Calculated properties

[GGA-PBEsol] HfPdSi in F-43m: volume = 18.0 Å^3/atom; vs lab value: HfPdSi (Pnma): volume 16.05 Å³/atom (diffraction)
[r2SCAN+rVV10] β-NaN3: volume = 13.9 Å^3/atom
[DFT-LDA] wurtzite BP in P6_3mc, no. 186: volume = 11.3 Å^3/atom; vs lab value: BP (F-43m): volume 11.77 Å³/atom (diffraction)
[GGA-PBEsol] C15 TaV2 in Fd-3m, at 2 GPa: volume = 14.5 Å^3/atom; vs lab value: TaV2 (Fd-3m) at ambient pressure: volume 15.29 Å³/atom (diffraction)
[r2SCAN meta-GGA] β-cristobalite SiO2 in I-42d, no. 122, (110) biaxial strain, ε = -4.5%: volume = 13.8 Å^3/atom; vs lab value: unstrained SiO2 (P3121): volume 12.58 Å³/atom (diffraction)
[PBE+D3(BJ)] CsO3Cl in R3m, no. 160: volume = 20.2 Å^3/atom; vs lab value: volume 19.67 Å³/atom (298 K, diffraction)
[GGA-PBEsol] rhombohedral perovskite LaAlO3, at a pressure of 4.5 GPa: volume = 10.6 Å^3/atom; vs lab value: LaAlO3 (R-3c) at ambient pressure: volume 10.85 Å³/atom (diffraction)
[PET-OMAD-S (machine-learned potential)] hexagonal close-packed Na: volume = 36.4 Å^3/atom; vs lab value: volume 37.81 Å³/atom (5 K, diffraction)
[r2SCAN meta-GGA] rocksalt TiC in Fm-3m, no. 225, at a pressure of 6 GPa: volume = 9.9 Å^3/atom; vs lab value: TiC (Fm-3m) at ambient pressure: volume 10.13 Å³/atom (diffraction)
[GGA-PBEsol] HfNb3N4 in P-6m2: volume = 10.7 Å^3/atom
[DFT-LDA] A15 V3Sn in Pm-3n: volume = 14.3 Å^3/atom; vs lab value: volume 15.44 Å³/atom (diffraction)
[GGA-PBEsol] ZnTe in R3m, no. 160: volume = 27.9 Å^3/atom; vs lab value: ZnTe (F-43m): volume 28.22 Å³/atom (diffraction)
[GGA-PBE] LiPd in P-6m2, no. 187: volume = 14.1 Å^3/atom; vs lab value: volume 13.85 Å³/atom (diffraction)
[GGA-PBEsol] TiSiO4 in I-4m2, no. 119, uniaxial [110] strain of +2.4%: volume = 10.1 Å^3/atom
[DFT-LDA] CuY in Pm-3m, no. 221: volume = 19.1 Å^3/atom
[PET-MAD-S 1.6 (machine-learned potential)] 3C-SiC in F-43m, no. 216, uniaxial [110] strain of -1%: volume = 10.3 Å^3/atom; vs lab value: unstrained SiC (F-43m): volume 10.35 Å³/atom (diffraction)
[GGA-PBEsol] rocksalt SrSe, at a pressure of 6 GPa: volume = 26.9 Å^3/atom; vs lab value: SrSe (Fm-3m) at ambient pressure: volume 30.23 Å³/atom (diffraction)
[GGA-PBEsol] YAlN2 in P3m1, no. 156: volume = 14.1 Å^3/atom
[DFT-LDA] beta-CsCl: volume = 38.1 Å^3/atom; vs lab value: volume 43.24 Å³/atom (diffraction)
[GGA-PBEsol] MgAgAs-type HfNiSn, (001) biaxial strain, ε = +2.4%: volume = 18.9 Å^3/atom; vs lab value: unstrained HfNiSn (F-43m): volume 18.77 Å³/atom (diffraction)
[MS2] θ-TaN in P-6m2, no. 187, at a pressure of 12 GPa: volume = 10.4 Å^3/atom; vs lab value: TaN (P-6m2) at ambient pressure: volume 10.78 Å³/atom (diffraction)
[BLYP] A15 V3Pt in Pm-3n: volume = 14.5 Å^3/atom; vs lab value: volume 13.95 Å³/atom (diffraction)
[r2SCAN meta-GGA] RhPt in P4/mmm, no. 123: volume = 14.5 Å^3/atom
[r2SCAN meta-GGA] Li2CAs2 in I4/mmm, no. 139: volume = 27.0 Å^3/atom
[r2SCAN meta-GGA] B2 ZrRu, (001) biaxial strain, ε = -3%: volume = 16.6 Å^3/atom; vs lab value: unstrained ZrRu (Pm-3m): volume 17.21 Å³/atom (diffraction)
[PBEsol+D3(BJ)] beta-Li3Sb, (001) biaxial strain, ε = -0.8%: volume = 15.9 Å^3/atom; vs lab value: unstrained Li3Sb (Fm-3m): volume 17.75 Å³/atom (diffraction)
[GGA-PBEsol] Cs2SiF6 in Fm-3m, no. 225: volume = 19.2 Å^3/atom; vs lab value: volume 19.52 Å³/atom (diffraction)
[PET-OMAD-S (machine-learned potential)] Hf2Au in I4/mmm, +1.6% biaxial strain in the (001) plane: volume = 20.0 Å^3/atom; vs lab value: unstrained Hf2Au (I4/mmm): volume 20.19 Å³/atom (diffraction)
[PET-OMAD-S (machine-learned potential)] ordered Sc0.5Ga0.5N in R-3m, no. 166: volume = 10.3 Å^3/atom
[PET-OMAD-S (machine-learned potential)] marcasite FeS2 in Pnnm, no. 58: volume = 13.0 Å^3/atom; vs lab value: volume 13.61 Å³/atom (diffraction)
[PET-OMAD-S (machine-learned potential)] MgCN2 in R-3m, no. 166: volume = 10.8 Å^3/atom
[GGA-PBE] VNbCB in P3m1, no. 156: volume = 10.6 Å^3/atom